Computed values

YScIn2N4 (space group Fmmm)
functional: PBE
formation energy: -0.7 eV/atom

CrBiS₂Br₂ (space group Pmm2), +3.6% [010] uniaxial strain, lateral dimensions fixed
functional: vdW-DF2
net magnetic moment: 0.5 μB/atom

Al₂LuYO₆ (space group P2₁/c)
functional: PBEsol
calculated smallest direct gap: 2.836 eV

NbTaO₅ (space group P1), P1 ordering, 67% unlike pairs
functional: PBE
remark: doubtful: the cells may differ in a second way, such as a distortion that only some of them made, so their differences needn't come from the stated change
density: 5.910 g/cm³
mean distance to the nearest neighbour: 1.874 Å

CoPtAl (space group P3m1)
functional: PBEsol
volume: 13 Å³/atom

Ge₂CO₂, freestanding sheet, in-plane strain: -1.5%, biaxial
functional: PBEsol
ionization energy: 7.5 eV

TiAl₂SrO₆ (space group I4̄2m)
functional: rigid-ion Morse (force field)
remark: doubtful: it relaxed to a cell whose proportions differ from the given one's by over 8%
volume: 11 Å³/atom

Fe₃MoSr₄O₁₂ (space group P4/mmm), uniaxially strained by -3% along [100]
functional: PET-OMat-S (machine-learned potential)
volume: 12 Å³/atom

TaNb2N3 (space group C2/m), at 5 GPa
functional: PBE
density of states within about 0.4 eV of the Fermi level: 0.405 states/eV per atom

RhPtCoFe (space group Pmmm)
functional: LDA
net magnetic moment: 1.1 μB/atom

CaH₂ (space group P4₂/mnm)
functional: PET-OMat-S (machine-learned potential)
formation energy: -0.5 eV/atom
expt.: CaH2 (Pnma): formation enthalpy = -186.2 kJ/mol (298 K)

V₂NbTaO₁₀ (space group Pm), +2.4% equibiaxial strain in (100)
functional: r²SCAN
energy relative to the unstrained cell: 15.42 meV/atom
mean in-plane stress, positive in tension: 7.178 GPa

AlCo (space group P6₃/mmc)
functional: LDA
net magnetic moment: 0.1 μB/atom

3R-CuYO₂, uniaxially strained by +0.5% along [0001]
functional: PBEsol
calculated smallest direct gap: 2.689 eV

RhAl3 (space group Pm-3m)
functional: MACE-MPA-0 (machine-learned potential)
formation energy: -0.5 eV/atom

Ta₂NbO₆ (space group P3̄m1)
functional: MACE-MPA-0 (machine-learned potential)
remark: doubtful: it relaxed to a cell whose proportions differ from the given one's by over 8%
elastic constant C44: 107.0 GPa

bcc Fe
functional: PBE
volume: 11 Å³/atom
expt.: volume = 11.73 Å³/atom (diffraction)

Ti₂LaKO₆ (space group P4/mmm)
functional: PBEsol+U
remark: without LO-TO splitting
highest zone-center phonon frequency: 739 cm-1

Sr2ScNbO6 (space group I4/m)
functional: WC
volume: 13 Å³/atom

CaZn3O4 (space group P3m1)
functional: HSE06@PBE
calculated band gap: 2.3 eV

TiMgO₃ (space group P4mm)
functional: AM05
remark: doubtful
mean electron effective mass: 0.97 m_e

fcc Ru
functional: SevenNet-l3i5 (machine-learned potential)
bulk modulus: 318 GPa
expt.: Ru (P63/mmc): bulk modulus = 320.8 GPa (300 K)

M'-YTaO4 (space group P2/c)
functional: PBEsol
calculated smallest direct gap: 4.321 eV
expt.: YTaO4 (C2/c): optical gap = 5.0 eV (single crystal, absorption edge from Tauc plots of polarized transmittance)

ordered Si₀.₅Ge₀.₅O₂ (space group I4₁md), +2% [001] uniaxial strain, lateral dimensions fixed
functional: rigid-ion Morse (force field)
lowest optical phonon at the zone centre (negative if imaginary): 165.4 cm⁻¹